Compound  Space group  System  Theory  Remark  Result  measured
Sc<sub>2</sub>SbAsO<sub>6</sub>  R3m  under biaxial strain of +1.6% in the (10-10) plane  DFT (LDA)  -  calculated minimum vertical band gap 3.937 eV  -
Ca<sub>2</sub>SrBaGe<sub>2</sub>  Pmn2<sub>1</sub>  -  DFT-r2SCAN  -  lowest Γ-point phonon frequency excluding acoustic modes (imaginary reported as negative) 57.64 cm^-1  -
Zn<sub>2</sub>HgMgS<sub>4</sub>  P-4m2  -  DFT-r2SCAN  -  calculated minimum vertical band gap 1.765 eV  -
PbOsTaLi  F-43m  -  PET-OMat-S+D3(BJ) (machine-learned potential)  -  enthalpy of formation 0.0 eV per atom  -
Ag4TiTe4  I-42m  -1.5% biaxial strain in the (110) plane  HISS+SOC  -  mean atomic volume 29 Å³ per atom  -
AuAlO2  Pna21  -  DFT-HSE06  -  ρ 7.632 g/cm3; average distance from each atom to its closest neighbor 1.842 Å; unit-cell parameter a 6.034 Å; b lattice parameter 6.386 Å; lattice parameter c 5.781 Å; average Au-site bond length (4 nearest neighbors) 2.460 Å  -
Ca3In2O6  I4/mmm  -  r²SCAN+D3(BJ)  -  enthalpy of formation -2.4 eV per atom  -
AlCu  Amm2  -  DFT-HSE06  -  calculated bandgap energy 0.0 eV  AlCu (body-centered orthorhombic): band gap = 0 eV (metallic, no gap)
aluminum niobate (AlNbO<sub>4</sub>)  I-4m2  initial structure: I-4m2  r²SCAN+D3(BJ)  without LO-TO splitting  highest-frequency Γ mode without LO–TO splitting 714 cm^-1  -
FeNi5  Cmmm  -  DFT-HSE06  -  density of states within about 0.2 eV of the Fermi energy 0.251 states/eV per atom; DOS spin polarization near E<sub>F</sub> -27.27 %; largest local magnetic moment (spin contribution) 3.511 μ_B  -
Na3PS4  Pmn21  -  DFT-PBEsol  -  mean atomic volume 26 Å³ per atom  Na3PS4 (P-421c): volume = 21.44 Å³/atom (300 K, diffraction)
Al<sub>2</sub>InP<sub>3</sub>  I-4m2  under biaxial strain of +2% in the (001) plane  DFT-HSE06  -  calculated minimum vertical band gap 2.504 eV  -
Nb2Ag  Fmmm  -  DFT-PBEsol  -  density of states within about 0.2 eV of the Fermi energy 0.663 states/eV per atom; average band velocity magnitude at E<sub>F</sub> 4.671 10⁵ m/s; Voigt–Reuss–Hill shear modulus 58.81 GPa; E<sub>Hill</sub> 157.4 GPa; ν<sub>H</sub> 0.339; polycrystalline longitudinal sound velocity 5.035 km/s  -
LaYRhPd  Amm2  -  PET-OMat-S (machine-learned potential)  -  lowest Γ-point phonon frequency excluding acoustic modes (imaginary reported as negative) 71.35 cm^-1  -
GaZn<sub>3</sub>Ca  I4mm  -  DFT-r2SCAN  -  density of states within about 0.2 eV of the Fermi energy 0.369 states/eV per atom; ħω_p (directional average) 6.748 eV; bare in-plane plasma frequency ω<sub>p</sub>,ab 6.548 eV; Drude plasma energy ħω_p along the c axis 7.131 eV; product of resistivity and electron mean free path, averaged over directions 10.21 10⁻¹⁶ Ω m²; bulk resistivity × MFP, basal plane 10.11 10⁻¹⁶ Ω m²  -
RbAuSe  Cmcm  on the lattice of CsAuSe  DFT (LDA)  -  average electron effective mass 0.36 m₀  -
La2AgF8  C2/m  -  DFT-PBEsol  -  lowest Γ-point phonon frequency excluding acoustic modes (imaginary reported as negative) 47.13 cm^-1  -
TaBe  Cmcm  keeping the BeZr lattice  DFT-HSE06  -  density of states within about 0.2 eV of the Fermi energy 0.538 states/eV per atom; average band velocity magnitude at E<sub>F</sub> 5.740 10⁵ m/s  -
CaCuMgSi2  I-4m2  -  TPSS  -  density of states within about 0.2 eV of the Fermi energy 0.200 states/eV per atom  -
β-GaCo  -  -  vdW-DF3-opt2  -  mean atomic volume 12 Å³ per atom  volume = 11.92 Å³/atom (diffraction)
niobium diboride (NbB<sub>2</sub>)  I4<sub>1</sub>/amd  -  optB88-vdW  -  density of states within about 0.2 eV of the Fermi energy 0.336 states/eV per atom  -
PdPtCa<sub>2</sub>  Fm-3m  -  RPA@r²SCAN  -  enthalpy of formation -0.7 eV per atom  -
indium monosulfide (InS)  Pnnm  -  DFT-PBEsol  -  mean atomic volume 23 Å³ per atom  volume = 23.29 Å³/atom (diffraction)
NiRhHg<sub>4</sub>  I4/mmm  -  PET-OMat-S (machine-learned potential)  -  Voigt–Reuss–Hill shear modulus 35.96 GPa; E<sub>Hill</sub> 94.09 GPa; highest phonon frequency at q = 0 for the cell used in the calculation 195.8 cm^-1; ν<sub>H</sub> 0.308; polycrystalline longitudinal sound velocity 3.226 km/s; isotropic aggregate V<sub>S</sub> 1.698 km/s  -
Pd<sub>5</sub>ZnV<sub>2</sub>  I4/mmm  -  SevenNet-l3i5 (machine-learned potential)  -  lowest Γ-point phonon frequency excluding acoustic modes (imaginary reported as negative) -38.21 cm^-1  -
HfSiCSn  P3m1  keeping the GeSiCSn lattice  MACE-MPA-0 (machine-learned potential)  without LO-TO splitting  highest-frequency Γ mode without LO–TO splitting 607 cm^-1  -
Ga<sub>2</sub>Al<sub>2</sub>ScN<sub>5</sub>  R3m  -  DFT-r2SCAN  -  low-frequency dielectric constant 10  -
ordered Ga<sub>0.5</sub>Al<sub>0.5</sub>P  R3m  -  rSCAN  -  enthalpy of formation -0.6 eV per atom  -
Pb<sub>2</sub>Al<sub>2</sub>KCs  P4mm  keeping the CsKIn<sub>2</sub>Pb<sub>2</sub> lattice  DFT-r2SCAN  -  lowest Γ-point phonon frequency excluding acoustic modes (imaginary reported as negative) 35.04 cm^-1  -
ordered Ta<sub>0.125</sub>Nb<sub>0.875</sub>  P4/mmm  keeping the TaW<sub>7</sub> lattice  DFT-PBEsol  -  density of states within about 0.2 eV of the Fermi energy 1.332 states/eV per atom  -
TaV2C3  P4/nmm  -  DFT-HSE06  doubtful: it includes the strain energy of another functional's geometry  enthalpy of formation -0.6 eV per atom  -
AlAu<sub>4</sub>  I4/m  -  DFT (LDA)  -  enthalpy of formation -0.2 eV per atom  -